First-principles data

Within SCAN, CsPbI2Br perovskite (space group P4/mmm) is found to have an average volume per atom of 47.0 Å3/atom. In experiments on CsPbI2Br (P21/m), the volume is 48.16 Å³/atom (295 K, diffraction). Within PET-MAD-S 1.6 (machine-learned potential), Ta2NbCN2 (space group Amm2) is found to have an average volume per atom of 11.6 Å3/atom. Within PET-OMat-S (machine-learned potential), Mo substituting for W in a sheet of WS2 (1 in 12) is found to have an energy of substitution of -0.21 eV. Neutral C_{Si} (site 3 of 5) in SnSi5C6 (space group #156) (48-atom simulation cell, with respect to the elemental phases) was studied in MACE-MPA-0+D3(BJ) (machine-learned potential), where its formation enthalpy equals 4.52 eV. The (111) surface of γ′-Ni3Al (space group Pm-3m) (6.1 Å film) was studied in GGA-PBEsol, where its work function Φ equals 4.93 eV. Within GGA-PBE, Al_{B} in InBP2 (space group #115) (1 out of 8) is found to have a lattice parameter along the a axis of 3.655 angstrom, a lattice parameter c of 5.592 angstrom, a doped-site bond distance d_avg, averaged over the 4 nearest neighbours of 2.419 angstrom and a relative change in volume per atom of 3.373 %. Hf2ZrS2Se4 (space group #8) was studied in rev-vdW-DF2 (remark: doubtful: it includes the strain energy of another functional's geometry), where its formation enthalpy equals -1.51 eV/atom. Within PET-OMAD-S (machine-learned potential), PdSeS (space group Pca21) is found to have a formation enthalpy of -0.30 eV/atom. Sb_{S} (site 4 of 4) in WMo3S8 (space group #25) (1 out of 16) was studied in rev-vdW-DF2 (remark: doubtful: the moment doesn't fit the electron count, so bands are partly filled on this k-mesh), where its net spin magnetisation per cell equals 0.864 μB and its maximum atom-resolved spin moment equals 0.106 μB. Zr2VN3 (space group P-3m1) was studied in GGA-PBEsol (remark: doubtful; without LO-TO splitting), where its highest Γ-point phonon frequency equals 563 cm-1. La2TeI2 (space group #166) was studied in vdW-DF-cx, where its mean density of states in a window of roughly ±0.2 eV centred on EF equals 0.477 states/eV per atom. Ga_{Zn} in ZnCr2S4 (space group #141) (1 out of 4) was studied in SevenNet-0 (machine-learned potential), where its energy of substitution equals 0.26 eV. AlBP2 (space group #12) was studied in GGA-PBEsol, where its mean density of states in a window of roughly ±0.2 eV centred on EF equals 0.087 states/eV per atom. A (111) film of SrF2 (about 10 Å thick, with H for the outermost F) was studied in HSE, where its theoretical direct band gap equals 5.916 eV. A (110)-oriented surface of D03 TaW3 (9.0 Å thin film) was studied in GGA-PBEsol, where its average nearest-neighbour interatomic distance equals 2.684 angstrom, its slab thickness d between the centres of the outermost atoms equals 6.762 angstrom and its shortest interatomic distance equals 2.655 angstrom. Within GGA-PBE, a (110)-oriented surface of Pt2Pd4GeSi2 (space group #38) (5.2 Å thin film) is found to have a work function Φ of 4.68 eV.